LiBGeS4 [I-4], I-4 order with 78% unlike pairs
functional: PET-OMat-S+D3(BJ) (machine-learned potential)
ΔH_f: -0.70 eV atom⁻¹

Cr3Co [Pm-3n]
functional: PBEsol
ΔH_f: 0.04 eV atom⁻¹

Pt2Si [I4/mmm], +3.6% biaxial strain in the (100) plane
functional: HSE06
calculated VBM–CBM gap: 0.00 eV

TlScSe2O8 [P-3m1]
functional: PBEsol
remark: doubtful
hole effective mass m_h* harmonically averaged over directions: 3.578 mₑ

GaInP2 [Cmmm]
functional: mBEEF
near-Fermi-level density of states (DOS, window half-width ≈ 0.2 eV): 0.353 states/eV per atom

PtSeS [P2/m], P2/m order with 58% unlike pairs
functional: r2SCAN+D3(BJ)
ΔE relative to the P2/m ordered structure (67% unlike pairs): 1.853 meV per atom

Co3Mn [P6_3/mmc]
functional: WC
near-Fermi-level density of states (DOS, window half-width ≈ 0.2 eV): 1.676 states/eV per atom
DOS spin polarization near E_F: -28.17 %
maximum local spin moment: 2.838 μ_B
observed: Co0.75Mn0.25 (alloy, Fm-3m): ordered moment = 0.6 μB (for Co, average moment)

TiSi [Cmmm], +1.5% uniaxial strain along [001]
functional: MACE-MPA-0 (machine-learned potential)
energy difference ΔE with respect to the unstrained lattice: 1.117 meV per atom
longitudinal stress in uniaxial tension (+) or compression (−): 1.602 GPa

RhPdBaGe2 [F222], at 1 GPa
functional: optPBE-vdW
near-Fermi-level density of states (DOS, window half-width ≈ 0.4 eV): 0.572 states/eV per atom

Ga2Au2Ce [I4/mmm]
functional: OFR2
average volume per atom: 19.9 Å3/atom

MoTa4SSe9 [R3m], +2.4% biaxial strain in the (0001) plane
functional: BEEF-vdW
near-Fermi-level density of states (DOS, window half-width ≈ 0.4 eV): 0.562 states/eV per atom

γ-TeO2 [P2_12_12_1], +6.75% shear strain between [010] and [100]
functional: PBEsol
electron effective mass: 0.56 mₑ

AlLaS3 [R-3c]
functional: r²SCAN
average volume per atom: 20.5 Å3/atom

Ag3Ir4 [I4/mmm]
functional: PBEsol
average volume per atom: 15.2 Å3/atom

SnSO3 [P21/m]
functional: SevenNet-0 (machine-learned potential)
softest optical mode frequency at q = 0 (negative if unstable): 54.68 cm-1

Al4Ni2PtIr [I4mm], +3% uniaxial strain along [110]
functional: HSE12s+SOC
near-Fermi-level density of states (DOS, window half-width ≈ 0.2 eV): 0.283 states/eV per atom